r2SCAN+U predicts that clinopyroxene FeCaSi2O6 has a volume of 11.3 Å³ per atom. Measurements on it find a volume of 11.27 Å³/atom (diffraction). evGW0 predicts that α-Cs3Sb2Cl9 (space group P321) (on the r2SCAN+rVV10 structure) has a calculated least direct gap of 4.18 eV. Measurements on Cs3Sb2Cl9 (orthorhombic beta phase, Pnma) find an optical gap of 2.98 eV (UV-vis diffuse reflectance). HSE06+D3 predicts that Rb (space group Im-3m) has a lattice constant a of 5.540 Å. In the lab, Rb (Im-3m) shows a = 5.7 Å (bcc, A2, 273 K). RPBE predicts that KAl3S2O14H6 (space group R-3m, no. 166) has an elastic constant C33 of 30.2 GPa, an elastic constant C44 of 20.9 GPa and an elastic constant C66 of 52.3 GPa. r²SCAN gives NiSO4·H2O (space group C2/c, no. 15) an elastic constant C33 of 101 GPa, an elastic constant C44 of 36.6 GPa and an elastic constant C66 of 25.6 GPa. HSEsol predicts that spinel CdYb2S4 has a spin moment of Yb of 0.98 μB. BLYP predicts that Mn7SiO12 (space group I41/acd, no. 142) has a calculated band gap of 0.00 eV. HSE06+D3 predicts that åkermanite (dicalcium magnesium disilicate) has a bulk modulus of 101 GPa. Experiment gives it a bulk modulus of 93.5 GPa (powder, synchrotron X-ray diffraction). vdW-DF2 predicts that lanthanum oxysulfate (space group C2/c, no. 15) has a calculated least direct gap of 4.49 eV. Experiment gives it a band gap of 5.3 eV (monoclinic). BLYP predicts that Co3YB2 (space group P6/mmm, no. 191) has a net moment of 0.00 μB per atom. MS2 gives hafnium indium carbide MAX phase an energy of formation of -0.73 eV per atom. LAK predicts that Rh3Th7 (space group P63mc, no. 186) has a net moment of 0.10 μB per atom. r2SCAN-L gives Nb2K4S11 (space group Pca21, no. 29) an energy of formation of -1.05 eV per atom. DFT-LDA gives cubic lutetium oxide a calculated band gap of 3.57 eV. As measured, it has a band gap of 5.8 eV (cubic). GGA-PBE predicts that KSb (space group P21/c) has a lattice constant a of 7.282 Å, a lattice constant b of 7.082 Å, a lattice constant c of 13.562 Å and a cell angle β of 114.92 degrees. Experiment gives it a = 7.156, b = 6.917, c = 13.355 Å (diffraction, on the paper's own axes). optB88-vdW predicts that delafossite CoPdO2 (space group R-3m) has a volume of 10.5 Å³ per atom.